Computed values

With r2SCAN, we obtain for Pb2LiCuS2F2 (space group P-4m2, tetragonal) ((001)-plane biaxial strain: -3.6%) a mh* (harmonic average over directions) of 0.995 mₑ, an E(ε) − E(0) of 16.20 meV/atom and an average of the two in-plane principal stresses (tension taken as positive) of -4.046 GPa. With PBEsol+DMFT, we obtain for TiCo3Ni5 (space group Imm2) a largest long-lived d-shell local moment in the paramagnetic state of 0.854 Bohr magnetons, a largest instantaneous d-shell magnetic moment of 1.611 Bohr magnetons and a quasiparticle mass enhancement 1/Z of 2.202. Calculations on ordered NbW0.5Mo0.5Se4 (space group Pmm2, orthorhombic) (under uniaxial strain of +2.25% in the [100] direction, other dimensions fixed) with GFN1-xTB (tight binding) (remark: doubtful: it relaxed to a cell whose proportions differ from the given one's by over 8%) yield a mean density of states in a window of roughly ±0.4 eV centred on EF of 0.565 states/eV per atom, an E(ε) − E(0) of 3.357 meV/atom and a uniaxial stress σ (positive in tension) of 2.338 GPa. Calculations on CaMgPH (space group R-3m, rhombohedral) ((0001)-plane biaxial strain: +2%) with r2SCAN yield a volume of 19 Å³ per atom. Calculations on AgInS2 (silver indium sulfide) (space group R-3m, rhombohedral) with PET-OMat-S (machine-learned potential) yield a volume of 20 Å³ per atom. When it is measured, the volume is 19.76 Å³/atom (diffraction). Calculations on UPt2In (space group Fm-3m, cubic) with HSE06 (remark: not the ground state) yield a mean density of states in a window of roughly ±0.2 eV centred on EF of 0.754 states/eV per atom, a spin polarization near EF of 42.32 % and a maximum site-projected spin moment of 2.153 Bohr magnetons. With PET-OMat-S (machine-learned potential), we obtain for Ca2Ga2O5 (space group Ima2, orthorhombic) ((001)-plane biaxial strain: -1%) an E(ε) − E(0) of 2.076 meV/atom and an average of the two in-plane principal stresses (tension taken as positive) of -2.674 GPa. With r2SCAN+D3(BJ), we obtain for C4H16Cl6N2Pt (space group Immm) (remark: doubtful) a CBM effective mass of 1.71 mₑ. Calculations on Ag2In2S3Te (space group C2) with r2SCAN yield an incompressibility of 52 GPa. Calculations on Zr2TiCu3 (space group P4/mmm, tetragonal) with SevenNet-l3i5 (machine-learned potential) yield a Hill shear modulus of 29.89 GPa, a VRH Young's modulus of 82.88 GPa, an elastic stiffness coefficient c11 of 140.8 GPa, an elastic stiffness coefficient c12 of 116.5 GPa, an elastic stiffness coefficient c13 of 109.7 GPa and an elastic stiffness coefficient c33 of 139.8 GPa. Calculations on FeS (iron(II) sulfide) (space group P-6m2, hexagonal) (lattice fixed to that of TiS) with PET-OMat-S (machine-learned potential) yield an incompressibility of 30 GPa. Measurements on unstrained FeS (troilite, P-62c) find a bulk modulus of 82 GPa (single crystal, 298 K, DAC XRD compression). Calculations on TiRuSb2O8 (space group Amm2, orthorhombic) (lattice fixed to that of TiRuBi2O8) with PBEsol+DMFT yield a largest long-lived d-shell local moment in the paramagnetic state of 0.413 Bohr magnetons, a largest instantaneous d-shell magnetic moment of 1.728 Bohr magnetons and a quasiparticle mass enhancement 1/Z of 1.229. Calculations on Al4Sb3Se (space group Cmmm, orthorhombic) (lattice fixed to that of Sc4Sb3Se) with r2SCAN yield a mean density of states in a window of roughly ±0.2 eV centred on EF of 0.434 states/eV per atom. Calculations on Hf3Zr2VN6 (space group P3m1, trigonal) with PBEsol (remark: without LO-TO splitting) yield an ω_max(Γ) of 656 cm-1. With PBEsol, we obtain for Nb3TiSi2Sn2 (space group P-6m2, hexagonal) a volume of 19 Å³ per atom. Calculations on Ba2CuF6 (space group I4/mmm, tetragonal) with rVV10 yield a mean density of states in a window of roughly ±0.2 eV centred on EF of 0.095 states/eV per atom, a spin polarization near EF of -99.53 % and a maximum site-projected spin moment of 0.715 Bohr magnetons.